{"compound": "SrAuAs", "space_group": "I41md", "system": "(110) surface, 7.7 Å film", "method": "HSE06 hybrid DFT", "calculated band gap [eV]": 0.77}
{"compound": "CuBa2O3 (100) surface", "space_group": "Immm", "system": "5.6 Å thick film", "method": "r2SCAN meta-GGA", "calculated band gap [eV]": 0.00}
{"compound": "BiHgBaRb", "space_group": "F-43m", "method": "MS-PBEl", "calculated band gap [eV]": 0.77}
{"compound": "Rh5LuLaB4", "space_group": "Fmm2", "method": "HSE06 hybrid DFT", "calculated band gap [eV]": 0.00}
{"compound": "RhMoP", "space_group": "Pnma", "method": "HSE06 hybrid DFT", "calculated band gap [eV]": 0.00}
{"compound": "ZnGePAs (010) surface", "space_group": "Cc", "system": "7.8 Å thick film", "method": "HSE06 hybrid DFT", "calculated band gap [eV]": 1.26}
{"compound": "Zn2Hf3 (101) surface", "space_group": "P4/mmm", "system": "6.3 Å thick film", "method": "HSE06 hybrid DFT", "calculated band gap [eV]": 0.00}
{"compound": "Ti2FePdSb2", "space_group": "I-42d", "method": "HSE06 hybrid DFT", "calculated band gap [eV]": 1.14}
{"compound": "ordered SnHf0.5Zr0.5S3", "space_group": "Pmc21", "method": "DFT (PBEsol)", "calculated band gap [eV]": 0.74}
{"compound": "Rh2Ti2Y", "space_group": "I4/mmm", "method": "optB86b-vdW", "calculated band gap [eV]": 0.00}
{"compound": "marcasite-type platinum dibismuthide (100) surface", "system": "11.2 Å thick film", "method": "HSE06 hybrid DFT", "calculated band gap [eV]": 0.00, "observed": "bulk PtBi2 (Pa-3): band gap 0 eV (a metal, no gap)"}
{"compound": "HgTl2Br4 (110) surface", "space_group": "C2/m", "system": "8.4 Å thick film", "method": "r2SCAN meta-GGA", "calculated band gap [eV]": 2.94}
{"compound": "Ni3Ti (100) surface", "space_group": "I4/mmm", "system": "5.3 Å thick film", "method": "TM", "calculated band gap [eV]": 0.00}
{"compound": "GeSb2Te4 (GST-124)", "space_group": "Pbam", "system": "ultrathin sheet, 2 monolayers", "method": "r2SCAN+rVV10", "calculated band gap [eV]": 0.41}
{"compound": "Zn3BeS4 (100) surface", "space_group": "I-42m", "system": "13.1 Å thick film", "method": "r2SCAN meta-GGA", "calculated band gap [eV]": 1.74}
{"compound": "In5N3As2 (11-20) surface", "space_group": "R-3m", "system": "5.2 Å thick film", "method": "HSE06 hybrid DFT", "calculated band gap [eV]": 0.27}
{"compound": "Mg2GeO4 (magnesium orthogermanate)", "space_group": "Pbam", "system": "(010) face, 4.5 Å thick film", "method": "HSE06 hybrid DFT", "calculated band gap [eV]": 4.47, "observed": "Mg2GeO4 (spinel, Fd-3m): optical gap 5.1 eV (film, spectroscopic ellipsometry)"}
{"compound": "HgTl2GeTe4 (100) surface", "space_group": "I-42m", "system": "4.2 Å thick film", "method": "HSE06 hybrid DFT", "calculated band gap [eV]": 1.15}
{"compound": "TlV2Nb3", "space_group": "Cmmm", "method": "HISS+SOC", "calculated band gap [eV]": 0.00}
{"compound": "GaYb", "space_group": "Pm-3m", "method": "HSE06 hybrid DFT", "remark": "4f levels left out", "calculated band gap [eV]": 0.00}
{"compound": "4H-silver monoiodide", "system": "ultrathin sheet, 1L", "method": "HSE06+D3", "calculated band gap [eV]": 3.16, "observed": "bulk AgI (phase not stated): band gap 2.8 eV (direct)"}
{"compound": "HgSnCs2Br6 (10-10) surface", "space_group": "R-3", "system": "9.2 Å thick film", "method": "DFT (PBEsol)", "remark": "doubtful: the cells may differ in a second way, such as a distortion that only some of them made, so their differences needn't come from the stated change", "calculated band gap [eV]": 1.78}
{"compound": "WCo2Si2", "space_group": "I4/mmm", "method": "DFT-LDA", "calculated band gap [eV]": 0.00}
{"compound": "CsTbS2", "space_group": "R-3m", "system": "(11-20) surface, 8.1 Å film", "method": "HSE06 hybrid DFT", "calculated band gap [eV]": 3.12}